First-principles data

* Zr4CP4 (I4/mmm): PBEsol frequency of the lowest Γ-point optical mode (negative values denote imaginary frequencies) 28.94 1/cm
* Re₂STe₃ (#156): optB88-vdW formation enthalpy 0.16 eV/atom
* B2 AlRu (Pm-3m): r²SCAN crystallographic density D_x 8.019 g/cm^3, ⟨d_NN⟩ 2.582 Å, a 2.982 Å, Ru-site bond length averaged over the 8 nearest neighbours 2.582 Å; vs expt.: density = 7.87 g/cm³ (CsCl type (B2), theoretical density), a = 2.992 Å (quoted from Fleischer et al.)
* zinc indium telluride (#82): PBEsol (remark: doubtful) ε_s 14.0
* Ta2VCN2 (Amm2): LDA average volume per atom 10.7 Å³/atom
* hafnium titanate (#115): PBE (remark: doubtful: it includes the strain energy of another functional's geometry) formation enthalpy -3.08 eV/atom; vs expt.: HfTiO4 (orthorhombic alpha-PbO2 type, disordered, Pbcn): formation enthalpy = -3.513 eV/atom (powder, 298 K, oxide-melt solution calorimetry with tabulated oxide enthalpies)
* Ge₃Si₃N₈ (#166): HSE06@PBE calculated electronic band gap 2.94 eV
* VSnS₄ (#164), uniaxial strain ε = +2% along [1-100]: LDA calculated electronic band gap 0.00 eV
* Mn₃Co₃In₂N₂ (#47): PBE net spin moment 0.67 μB/atom
* In₆Se₅S, two-dimensional structure, biaxial in-plane strain ε = +2.4%: PBEsol ⟨d_NN⟩ 2.625 Å, thickness between the outermost atoms 5.276 Å, shortest S nearest-neighbour distance 2.552 Å, longest center-to-vertex distance in the S coordination polyhedron 2.552 Å
* PbCdSSe (#160): PBE (remark: doubtful: it includes the strain energy of another functional's geometry) formation enthalpy -0.46 eV/atom
* gallium telluride, two-dimensional structure, biaxial in-plane strain ε = +3%: HSE06@PBE EA 3.67 eV
* NbW₂S₅Se, two-dimensional structure, +3% uniaxial strain along the shortest lattice vector, other dimensions fixed: rev-vdW-DF2 DOS within ~0.2 eV of E_F 0.307 states/eV per atom, E(ε) − E(0) 10.77 meV/atom, 2D uniaxial stress σ (positive in tension) 3.648 N/m
* GeBiSb₃Te₇ (#156): rVV10 calculated lowest direct bandgap 0.202 eV
* BeCd₃S₃Se (#160), fixed BeZn₃S₃Se cell: PBEsol calculated lowest direct bandgap 1.234 eV
* ZrSiO4 (C2): r²SCAN electron band mass 0.67 m_0